Computed values

[DFT (PBEsol)] L12 Ni3Mn: density of electronic states g(E) within roughly 0.2 eV on either side of the Fermi level = 1.063 states/eV per atom, near-E_F spin polarization = 8.30 %, G_H = 108.6 GPa, modulus of elasticity (Hill average) = 277.2 GPa, single-crystal elastic constant C11 = 294.7 GPa, single-crystal elastic constant C12 = 163.0 GPa
[LAK] Nb1 O4 Ti1 [No. 123] (remark: doubtful: it includes the strain energy of another functional's geometry): formation energy from the elements = -2.82 eV per atom
[DFT-LDA] ordered Cd0.5Hg0.5Te [No. 156]: cell volume per atom = 33.8 Å³ per atom
[DFT (r2SCAN)] ordered Sn0.5Si0.5O2 [No. 3]: electron effective mass m* = 0.53 m_0
[PET-MAD-S 1.6 (machine-learned potential)] ordered Ga0.5Al0.5As0.5Sb0.5 [No. 160], -1.5% equibiaxial strain in (0001): ΔE vs. the undeformed cell = 4.849 meV per atom, mean in-plane stress σ_∥ (positive = tensile) = -2.056 GPa
[DFT (PBEsol)] C2/c clinoferrosilite (FeSiO3), NM calculation: lattice parameter a = 11.15 Å, lattice parameter b = 8.129 Å, c-axis lattice parameter = 5.406 Å, crystal density = 4.090 g/cm3, average nearest-neighbor distance ⟨d_NN⟩ = 1.681 Å; vs measured: FeSiO3 (ferrosilite, orthorhombic, Pbca): density 3.96 g/cm³
[DFT (PBE)] Al1 Ni12 Ti3 [No. 187]: maximum local spin moment = 0.000 μB
[revTPSS] O3 Sr1 Zr1 [No. 221], in the unit cell of SrTiO3: calculated band gap = 3.66 eV
[PET-OMat-S (machine-learned potential)] Co1 Fe9 Pd1 Pt1 [No. 6], +1.6% [001] uniaxial strain: cell volume per atom = 12.6 Å³ per atom
[GFN1-xTB (tight binding)] W2Mo2S3Se5 [Pm], +1.2% biaxial strain in the (001) plane: harmonic mean of the directional hole effective masses = 0.998 m_0, ΔE vs. the undeformed cell = 3.002 meV per atom, mean in-plane stress σ_∥ (positive = tensile) = 2.148 GPa
[DFT (PBE)] MgTi2O4 spinel [No. 227], -2.4% equibiaxial strain in (001): density of electronic states g(E) within roughly 0.4 eV on either side of the Fermi level = 0.566 states/eV per atom, ΔE vs. the undeformed cell = 7.749 meV per atom, mean in-plane stress σ_∥ (positive = tensile) = -4.894 GPa
[DFT (r2SCAN)] Rb2Li3NiO4 [Ibam]: net magnetization = 0.00 Bohr magnetons per atom
[DFT (PBEsol)] WNbO4 [Cmmm] (remark: doubtful: it includes the strain energy of another functional's geometry): formation energy from the elements = -2.26 eV per atom
[PET-OMat-S (machine-learned potential)] Ga3AlAs4 [Cm], +1.5% uniaxial strain along [001]: cell volume per atom = 23.9 Å³ per atom
[revTPSS] MnGa2PbO6 [P-6m2] (remark: doubtful: it includes the strain energy of another functional's geometry): formation energy from the elements = -1.20 eV per atom
[DFT (PBEsol)] Hf1 Pt1 Si1 [No. 62]: formation energy from the elements = -1.18 eV per atom
[DFT (PBEsol)] B1 YN: cell volume per atom = 14.3 Å³ per atom; vs measured: volume 14.65 Å³/atom (diffraction)
[DFT (PBE)] Au1 Ni2 Sn1 [No. 63], under uniaxial strain of +2.4% in the [100] direction, other dimensions fixed: density of electronic states g(E) within roughly 0.2 eV on either side of the Fermi level = 0.564 states/eV per atom
[PET-MAD-S 1.6 (machine-learned potential)] Y4Al4Ge3Si [Amm2], +2% biaxial strain in the (001) plane: ΔE vs. the undeformed cell = 8.368 meV per atom, mean in-plane stress σ_∥ (positive = tensile) = 3.248 GPa
[DFT (PBEsol)] IrAl3 [R-3m] (remark: doubtful): average Fermi velocity = 6.338 10⁵ m/s
[DFT (PBE)] Nb1 S2 Se2 W1 [No. 187]: calculated band gap = 0.00 eV
[DFT-LDA] B8N7P [Fmm2]: formation energy from the elements = -1.11 eV per atom
[DFT (r2SCAN)] bütschliite K2CaC2O6: cell volume per atom = 13.7 Å³ per atom; vs measured: volume 13.76 Å³/atom (diffraction)
[DFT (PBE)] Co1 Mn1 Ni1 [No. 156]: cell volume per atom = 11.3 Å³ per atom
[HSE03] Nb1 O6 Sc1 Sr2 [No. 123]: calculated band gap = 1.83 eV
[DFT (PBEsol)] Pt2AgIn [P4/mmm]: orientationally averaged ρλ figure of merit = 18.97 10⁻¹⁶ Ω m², basal-plane resistivity scaling figure of merit (ρ_0λ) = 22.25 10⁻¹⁶ Ω m², c-axis resistivity–mean free path product = 14.64 10⁻¹⁶ Ω m², Poisson's ratio (Hill) = 0.346, polycrystalline longitudinal elastic wave velocity v_l = 4.170 km/s, polycrystalline transverse sound velocity = 2.023 km/s
[WC] tetragonal PbTiO3, +2.4% [110] uniaxial strain: calculated direct band gap = 1.907 eV
[PBE+D3(BJ)] Bi2 Sb4 Se2 Te7 [No. 12], +0.8% [010] uniaxial strain: cell volume per atom = 30.9 Å³ per atom
[DFT (r2SCAN)] ordered Sr0.5Ca0.5 [No. 51]: density of electronic states g(E) within roughly 0.2 eV on either side of the Fermi level = 1.170 states/eV per atom, average Fermi velocity = 2.871 10⁵ m/s, G_H = 7.10 GPa, modulus of elasticity (Hill average) = 18.27 GPa, Poisson's ratio (Hill) = 0.286, polycrystalline longitudinal elastic wave velocity v_l = 3.338 km/s
[SCAN] Hf1 O6 Ru1 Sr2 [No. 123], at 2 GPa (remark: doubtful): net magnetization = 0.02 Bohr magnetons per atom
[TPSS] N3 V1 W2 [No. 155]: density of electronic states g(E) within roughly 0.2 eV on either side of the Fermi level = 0.552 states/eV per atom
[DFT (PBE)] Ca1 Ga2 Sb2 [No. 166]: cell volume per atom = 28.8 Å³ per atom